formula  symmetry  system  experimental value  functional  remark  result
Pb4SnSe5  I4/mmm  -1% biaxial strain in the (001) plane  -  GFN1-xTB (tight binding)  -  strain energy 4.993 meV/atom; mean biaxial stress (tension positive) -3.144 GPa
trigonal MgHgSeTe  P3m1  keeping the CdHgSeTe lattice  -  HSEsol  -  calculated band gap 0.59 eV
monoclinic HfTiRu2O8  P2/m  -  -  PBE  doubtful: the average over energy may be far from the value at the Fermi level itself, and can even change the other way  electronic density of states near the Fermi level (within about 0.4 eV) 0.662 states/eV per atom
trigonal Ba2TiVS6  P-3m1  +1.5% (0001) biaxial strain  -  PBEsol  -  strain energy 3.058 meV/atom; mean biaxial stress (tension positive) 1.659 GPa
trigonal ordered Sn0.2Si0.8C  P3m1  +1.6% (0001) biaxial strain  -  PBE0@PBE  -  calculated band gap 2.27 eV
thiospinel Co3S4  -  +0.75% (001) biaxial strain  Co3S4 (cubic thiospinel, Fd-3m): highest zone-centre phonon = 389 cm⁻¹ (film, Raman spectroscopy)  MACE-MPA-0 (machine-learned potential)  without LO-TO splitting  ω_max(Γ) 369 cm-1
trigonal Al4PAsSb2  P3m1  -  -  PBEsol  without LO-TO splitting  ω_max(Γ) 420 cm-1
tetragonal SrSnO3  I4/mcm  -  SrSnO3 (Pnma): volume = 13.07 Å³/atom (diffraction)  r2SCAN  -  mean atomic volume 13.2 Å3/atom
orthorhombic CaGaAlTe4  I222  -  -  HSE06@PBE  doubtful  calculated lowest direct bandgap 1.411 eV
B2 PtTi  Pm-3m  -  -  PBE  -  average Fermi velocity 3.783 10⁵ m/s
trigonal ordered Sn0.25Ge0.75  P3m1  +1.5% (11-20) biaxial strain  -  SevenNet-l3i5 (machine-learned potential)  -  strain energy 3.012 meV/atom; mean biaxial stress (tension positive) 1.203 GPa
monoclinic ordered Mg0.5Zn0.5O  Pm  -0.5% (001) biaxial strain  -  PBE  -  mean atomic volume 9.8 Å3/atom
rhombohedral WS2  -  -2.4% (0001) biaxial strain  -  MS2  -  effective mass of electrons 0.46 m0
Mg2CdZnSe4  P4/mmm  -1.5% biaxial strain in the (110) plane  -  r2SCAN  -  lattice parameter along the a axis 5.490 Å; lattice parameter c 5.428 Å; ρ_calc 5.506 g/cm3; average nearest-neighbour interatomic distance 2.714 Å; shortest bond length from Se to its first coordination sphere 2.714 Å; distance from Se to its farthest first-shell neighbor 2.745 Å
CdZn5S6  P3m1  at 0.5 GPa  -  PBE+D3(BJ)  -  effective mass of electrons 0.19 m0
PtNi3Ge2Si2  Pm  -4.5% uniaxial strain along [001], other dimensions held  -  PET-OMat-S (machine-learned potential)  -  strain energy 16.71 meV/atom; uniaxial stress (tension positive) -9.225 GPa
rhombohedral NiBr2  R-3m  +0.8% (0001) biaxial strain  unstrained NiBr2 (CdCl2 type, R-3m): ordered moment = 2 μB (for Ni)  PBE  -  maximum spin magnetic moment on a single atom 1.406 μ_B
tetragonal Gd2Os3Ga8Al2  P4/mbm  -  -  PBE+U  -  lattice parameter along the a axis 8.915 Å; lattice parameter c 6.536 Å
rhombohedral ordered Mg0.25Zn0.75O  R3m  under uniaxial strain of +3% in the [1-100] direction  -  PBEsol  -  ⟨ε⊥⟩ -1.081 %
orthorhombic NbSi  Cmmm  -  -  PBEsol  -  electronic density of states near the Fermi level (within about 0.2 eV) 0.518 states/eV per atom; average Fermi velocity 7.208 10⁵ m/s
SnPS3  -  two-dimensional (2D) nanosheet  -  optB86b-vdW  -  E_vac − E_CBM 4.35 eV
rhombohedral YOF  -  -1.2% (0001) biaxial strain  unstrained YOF (R-3m): band gap = 7.2 eV (powder)  PBEsol  -  calculated band gap 5.06 eV
tetragonal AlBP2  P-4m2  -  -  PBE  -  mean atomic volume 16.0 Å3/atom
monoclinic Co3NiCu2  Cm  under uniaxial strain of -2% in the [010] direction  -  PBE  -  electronic density of states near the Fermi level (within about 0.2 eV) 1.004 states/eV per atom; spin polarization near the Fermi level -68.04 %; maximum spin magnetic moment on a single atom 1.665 μ_B; strain energy 3.178 meV/atom; uniaxial stress (tension positive) -4.508 GPa